Calculated properties

Q: What does r2SCAN give for Nb5Te4 (space group I4/m)?
A: The width of the spectral range with hyperbolic behavior is 0.00 eV, the CIELAB chroma is 5, the lightness L* is 75, the redness (a*) is 0.00, the b* value is 5 and the smallest principal plasma frequency ħω_p is 2.55 eV.

Task: estimate the r2SCAN+rVV10 result for K3F7 (space group C2/m).
Answer: magnetization M 0.0 μ_B/atom

Task: estimate the PBEsol result for NaBH3 (space group C2/m).
Answer: enthalpy of formation -0.3 eV per atom

Q: What does PBEsol give for LiPd5Se (space group P4/mmm)?
A: The phonon-limited electrical resistivity at 300 K in the lowest-resistivity direction is 13.07 uOhm cm, the maximum-to-minimum directional resistivity ratio is 1.38, the electron-phonon resistivity at 77 K in the Ziman approximation is 2.91 uOhm cm, the relative temperature coefficient of the electron-phonon resistivity, d(ln ρ)/dT, at 300 K is 0.354 % per K, the Drude relaxation time at 300 K is 15.9 fs and the Drude plasma frequency ωp from PBEsol is 4.39 eV.

Q: What does r2SCAN give for beta-PtO2 (space group Pnnm) (temperature: 600, doping: 21)?
A: The conductivity mass for n-type doping of 10²¹ cm⁻³ at 600 K is 2.03 m_e, the Nv*K* (n-type, n = 10²¹ cm⁻³, T = 600 K) is 5.8, the peak σS² along the most favorable axis relative to σS² along the least favorable axis at equal n-type doping (600 K) is 1.2, the hole complexity factor at 600 K and p = 10²¹ cm⁻³ is 4.5 and the p-type PF_best/PF_worst at 600 K and the optimal doping for the best axis is 2.3.

Q: What does r2SCAN give for Ca2N (space group R-3m)?
A: The phonon-limited electrical resistivity at 300 K in the lowest-resistivity direction is 6.68 uOhm cm.

Task: estimate the r2SCAN+rVV10 result for CaCu4P2 (space group R-3m).
Answer: average volume per atom 15 Å³ per atom

Q: What does r2SCAN+rVV10 give for Sc2NbCrC3 (space group Cmcm)?
A: The D_calc is 5.11 g/cm^3, the energy above the convex hull of competing phases is 61 meV per atom, the E_coh is 6.58 eV per atom and the electronic density of states at the Fermi level N(EF) is 0.34 per eV per atom.

Task: estimate the PET-MAD, in a cluster expansion on structures that the potential relaxed and DFT didn't result for Ti2TaB4 (space group Pmm2) (pair: Ta Ti).
Answer: ordering energy from an MLIP-based cluster expansion 21 meV per atom

Q: What does r2SCAN, for the best-conducting or the mean polarisation give for CsCl-type YRh?
A: The lowest plasmon resonance energy (max-conductivity or avg. polarization) is 10.46 eV.

Task: estimate the r2SCAN+rVV10 result for YCuTe2 (space group P3m1).
Answer: maximum eigenvalue of the hole effective-mass tensor 0.60 m_e, vertical energy spacing from the valence band edge to the next band below 0.02 eV, minimum energy separation to the next conduction band for states near the CBM 1.68 eV, closest approach in energy of the top valence band to the next lower band around the VBM 0.00 eV and limited electron DOS mass 1.57 m_e

Task: estimate the r2SCAN result for NaZnP (space group P63/mmc).
Answer: energy above the convex hull of competing phases -104 meV per atom

Task: estimate the HSE06 result for ordered Mg0.8Zn0.2O (space group I4/mmm).
Answer: average volume per atom 9 Å³ per atom

Task: estimate the r2SCAN result for Mg3TiC (space group P4/mmm).
Answer: D_calc 2.62 g/cm^3, energy above the convex hull of competing phases 193 meV per atom, E_coh 3.69 eV per atom and electronic density of states at the Fermi level N(EF) 0.27 per eV per atom

Task: estimate the a calculation of effective masses (r2SCAN on HSE06's structure, without spin-orbit coupling) result for K4NaAlS4 (space group I222).
Answer: energy separation between the VBM and the opposite-spin valence band edge 0.00 eV

Q: What does r2SCAN give for Ba2S3 (space group I41md)?
A: The enthalpy of formation is -1.9 eV per atom.

Task: estimate the DD-r2SCANH with spin-orbit coupling result for Mg5CdTe2O12 (space group P1).
Answer: theoretical band gap 6.1 eV

Q: What does phonons alone in r2SCAN, at 300 K give for Li2MgSn (space group Fm-3m)?
A: The electron MFP at 300 K from r²SCAN is 11.9 nm.

Q: What does r2SCAN give for MgRh6P4 (space group P-6m2) (no spin)?
A: The D_calc is 8.42 g/cm^3, the E_coh is 5.16 eV per atom and the electronic density of states at the Fermi level N(EF) is 0.398 per eV per atom.

Q: What does a calculation of effective masses (r2SCAN on HSE06's structure, without spin-orbit coupling) give for HfSnO4 (space group Pnc2)?
A: The direction-averaged hole mass is 2.76 m_e, the electron DOS mass is 0.46 m_e, the m*e along the lightest axis is 0.36 m_e, the heaviest principal electron mass is 0.66 m_e, the energy separation to the next conduction band at the CBM is 2.40 eV and the valence-band DOS effective mass is 6.29 m_e.

Task: estimate the phonons alone in PBEsol, at 300 K result for Zr2N (space group P42/mnm).
Answer: electron λ_mfp(300 K) 7.2 nm

Q: What does r2SCAN+rVV10 give for BaPb3F12 (space group Cm)?
A: The magnetization M is 0.0 μ_B/atom.

Task: estimate the r2SCAN+rVV10 result for MoP2H (space group R-3m) (remark: without LO-TO splitting).
Answer: top zone-centre optical mode 2387 cm⁻¹

Q: What does an independent-particle absorption spectrum (r2SCAN+rVV10, shifted to HSE06's gap) give for Rb7NaZn2O6 (space group P-1)?
A: The optical birefringence at 589 nm is 0.069, the refractive index at a wavelength of 589 nm is 1.80 and the theoretical offset of the absorption edge above Eg is 0.06 eV.

Q: What does r2SCAN give for rhombohedral Ba2BiTaO6?
A: The enthalpy of formation is -2.8 eV per atom.

Q: What does rev-vdW-DF2 give for defect chalcopyrite CdAl2Se4 (space group I-4)?
A: The average volume per atom is 26 Å³ per atom.
Experimentally, CdAl2Se4 (I-4) has a volume of 25.20 Å³/atom (diffraction).

Q: What does PBEsol give for PaSb (space group Fm-3m)?
A: The average volume per atom is 28 Å³ per atom.

Q: What does r2SCAN give for Ba(N3)Br (space group P4/nmm)?
A: The D_calc is 3.96 g/cm^3 and the E_coh is 4.48 eV per atom.

Task: estimate the HSE06 result for Ac2Zr3O9 (space group Pmma).
Answer: theoretical band gap 5.1 eV

Task: estimate the HSE06 result for HgZrF6 (space group R-3).
Answer: theoretical smallest direct gap 6.34 eV

Task: estimate the an independent-particle absorption spectrum (r2SCAN, shifted to HSE06's gap) result for Ba2PCl (space group R-3m).
Answer: E(α = 1 μm⁻¹) 1.91 eV, independent-particle electronic dielectric constant 5.20, polarization-dependent absorption edge shift 0.10 eV and theoretical offset of the absorption edge above Eg 0.01 eV

Task: estimate the r2SCAN result for Ti3Si (space group Pm-3n).
Answer: enthalpy of formation -0.5 eV per atom